First-principles data

When CIF3 (Cmc21) (+0.75% biaxial strain in the (010) plane) is calculated with HSE06+D3, the lattice parameter along the a axis is 8.150 Å, the lattice parameter b is 10.77 Å, the c-axis lattice parameter is 4.958 Å, the mass density is 2.991 g/cm³, the mean nearest-neighbour (NN) spacing is 1.495 Å and the minimum first-shell distance around C is 1.334 Å. We ran PBEsol on Zn3SnHg2S6 (P1) and found that its atomic volume is 23 Å³/atom. We ran SG4 on BiSbTe₃ (No. 12) and found that its atomic volume is 31 Å³/atom. We ran r2SCAN on CuNb (No. 221) and found that its electronic density of states near the Fermi level (within about 0.2 eV) is 0.576 states/eV per atom and its Fermi-surface average of vF is 4.043 10⁵ m/s. We ran PBEsol on LiAg3 (Pm-3m) and found that its Poisson's ratio (Voigt–Reuss–Hill average) is 0.341, its longitudinal wave speed cL in a polycrystal is 3.837 km/s, its polycrystalline shear wave velocity is 1.883 km/s and its Debye temperature ΘD from the average sound velocity is 250.3 K. We ran SevenNet-0 (machine-learned potential) on Y3Zn2Ga (P-3m1) and found that its elastic tensor component C44 is 19.14 GPa, its Poisson's ratio (Voigt–Reuss–Hill average) is 0.357, its longitudinal wave speed cL in a polycrystal is 3.977 km/s, its polycrystalline shear wave velocity is 1.873 km/s and its Debye temperature ΘD from the average sound velocity is 220.8 K. We ran HSE12 on Hf4GaSe8 (F-43m) (on the lattice of Hf4GaS8) and found that its electronic density of states near the Fermi level (within about 0.4 eV) is 0.269 states/eV per atom. When In₂Al₄P₅Sb (No. 156) (+0.5% biaxial strain in the (10-10) plane) is calculated with PET-MAD-S 1.6 (machine-learned potential), the atomic volume is 24 Å³/atom. When LaGe₃ (No. 194) is calculated with r²SCAN-L (remark: doubtful), the electronic density of states near the Fermi level (within about 0.2 eV) is 0.358 states/eV per atom. We ran PBEsol on In₂Al₂NSb₃ (No. 25) and found that its electronic density of states near the Fermi level (within about 0.2 eV) is 0.142 states/eV per atom. When double perovskite NaLa₂TaO₆ (+0.8% biaxial strain in the (100) plane) is calculated with r2SCAN, the atomic volume is 14 Å³/atom. When Au2Zn3Ga3 (R32) is calculated with LDA, the electronic density of states near the Fermi level (within about 0.2 eV) is 0.181 states/eV per atom. When Bi₂O₂Se (No. 139) (-1.6% uniaxial strain along [100]) is calculated with PBEsol, the direction-averaged hole mass mh (harmonic mean) is 0.454 m₀, the total energy per atom referenced to zero strain is 1.879 meV per atom and the uniaxial stress (tension positive) is -1.962 GPa. Experimentally, unstrained Bi2O2Se (I4/mmm) has a hole mass of 2.41 m_e (single crystal, longitudinal, ARPES). We ran r2SCAN on V4Ni (Fmmm) and found that its mass density is 6.891 g/cm³, its mean nearest-neighbour (NN) spacing is 2.489 Å, its lattice parameter along the a axis is 3.113 Å, its lattice parameter b is 3.957 Å, its c-axis lattice parameter is 20.54 Å and its average first-shell bond length around the V site is 2.685 Å. When MgCdZnSe₂S (No. 1) is calculated with PBEsol, the atomic volume is 24 Å³/atom. When Rh₄Pt₃ (No. 44) is calculated with r2SCAN, the electronic density of states near the Fermi level (within about 0.2 eV) is 1.547 states/eV per atom.